{"formula": "SnTiTe4", "sg": "Imma, orthorhombic", "case": "(1 1 0) slab, 5.7 Å slab", "xc": "AM05", "vacuum work function [eV]": 4.8}
{"formula": "Bi2Sb2S3Te3", "sg": "Cm, monoclinic", "case": "Sn dopant on a Bi site (next to 6 S), on 1 of 6 sublattice sites", "xc": "PBE+D3(BJ)", "a-axis length [Å]": 7.134, "length of lattice vector b [Å]": 4.123, "length of lattice vector c [Å]": 19.09, "avg. dopant–NN distance (6 neighbors) [Å]": 2.823, "change in average atomic volume [%]": -1.091}
{"formula": "hieratite (K2SiF6)", "case": "(1 1 0) slab, 5.8 Å slab", "xc": "DFT-PBE", "electron affinity (EA) [eV]": 1.5}
{"formula": "SnGeSe4", "sg": "P-3m1, trigonal", "case": "Bi dopant on a Sn site, on 1 of 4 sublattice sites", "xc": "vdW-DF", "remark": "doubtful: it includes the strain energy of another functional's geometry", "substitution energy [eV]": 1.0}
{"formula": "CdHf", "sg": "P4/nmm, tetragonal", "xc": "r2SCAN+D3(BJ)", "heat of formation [eV atom⁻¹]": -0.1}
{"formula": "antifluorite Rb2S", "case": "(1 1 1) slab, 9.0 Å slab", "xc": "DFT-r2SCAN", "average nearest-neighbour interatomic distance [Å]": 3.365, "distance between the top and bottom atomic planes of the slab [Å]": 6.742, "minimum atomic pair distance r_min [Å]": 3.363}
{"formula": "Na3CuO2", "sg": "R-3c", "case": "Pt substituting for Cu, 1 in 4", "xc": "DFT-PBE", "substitution energy [eV]": 0.9}
{"formula": "AuNiMn2Sb2", "sg": "R3m, rhombohedral", "case": "neutral Au on the Ni site, periodic cell with 24 atoms", "xc": "DFT-r2SCAN", "DOS within ~0.4 eV of EF [states/eV per atom]": 0.195, "spin polarisation in the vicinity of the Fermi level [%]": 50.95, "total spin moment ms of the cell [μ_B]": 36.93, "maximum spin magnetic moment on a single atom [μ_B]": 4.196}
{"formula": "monoclinic CoGe", "xc": "MACE-MPA-0 (machine-learned potential)", "heat of formation [eV atom⁻¹]": -0.2}
{"formula": "In2Ag", "sg": "P-3m1, trigonal", "case": "(10-11) slab, 13.4 Å slab", "xc": "DFT-PBE", "vacuum work function [eV]": 4.0}
{"formula": "Ge3Si2C", "sg": "P3m1", "case": "neutral Ge vacancy (next to 3 Ge and 1 Si), 24-atom cell", "xc": "DFT-r2SCAN", "remark": "doubtful", "DOS within ~0.4 eV of EF [states/eV per atom]": 0.209}
{"formula": "HfGeSn2O8", "sg": "Immm", "xc": "DFT-PBE", "average electron effective mass [m_e]": 0.25}
{"formula": "TiV3O8", "sg": "P2/m", "xc": "DFT-r2SCAN", "remark": "doubtful: it includes the strain energy of another functional's geometry", "heat of formation [eV atom⁻¹]": -2.8}
{"formula": "Au", "sg": "Fm-3m", "measured": "shear modulus 27 GPa (polycrystal, pure, annealed), Young's modulus 77 GPa (293 K), C11 194 GPa (single crystal), C12 163.1 GPa (fcc, 298 K), C44 41.5 GPa (fcc, single crystal, 298 K)", "xc": "DFT (LDA)", "DOS within ~0.4 eV of EF [states/eV per atom]": 0.301, "VRH shear modulus G [GPa]": 25.53, "Hill-averaged Young's modulus [GPa]": 73.36, "C11 [GPa]": 212.9, "C12 [GPa]": 184.1, "C44 [GPa]": 37.43}
{"formula": "InGaAl4N6", "sg": "Cm", "xc": "rSCAN", "average electron effective mass [m_e]": 0.27}
{"formula": "BiSbRuFeO6", "sg": "R3, rhombohedral", "xc": "DFT-PBEsol", "cell volume per atom [Å3/atom]": 12}
{"formula": "2H-MoTe2", "sg": "P63/mmc, hexagonal", "measured": "MoTe2 (P21/m): formation enthalpy -84 kJ/mol (powder, 298.15 K, quoted from O'Hare and Hope)", "xc": "DFT-PBE", "remark": "doubtful: it includes the strain energy of another functional's geometry", "heat of formation [eV atom⁻¹]": -0.3}
{"formula": "NiPd2PtSi4", "sg": "Pm, monoclinic", "xc": "DFT-PBE", "DOS within ~0.4 eV of EF [states/eV per atom]": 0.289}
{"formula": "Mo2W", "sg": "Fmmm, orthorhombic", "case": "(0 0 1) slab, 6.7 Å slab", "xc": "DFT-PBE", "DOS within ~0.2 eV of EF [states/eV per atom]": 0.989}
{"formula": "hexagonal CdS", "case": "(11-20) slab, 8.2 Å slab", "measured": "CdS (P63mc): electron affinity 4.5 eV (n-type)", "xc": "DFT-PBE", "electron affinity (EA) [eV]": 4.2}
{"formula": "PtZrGe2", "sg": "Pmn21, orthorhombic", "xc": "MACE-MPA-0 (machine-learned potential)", "cell volume per atom [Å3/atom]": 18}
{"formula": "MoSi3C4", "sg": "P3m1, trigonal", "xc": "DFT-PBE", "C33 [GPa]": 491.1, "C44 [GPa]": 107.7}
{"formula": "Bi2In2Eu", "sg": "P-3m1, trigonal", "xc": "PET-OMat-S (machine-learned potential)", "C44 [GPa]": 13.91}
{"formula": "Cu3Mn2", "sg": "C2/m, monoclinic", "case": "(1 0 0) slab, 7.3 Å slab", "xc": "DFT-PBEsol", "vacuum work function [eV]": 4.2}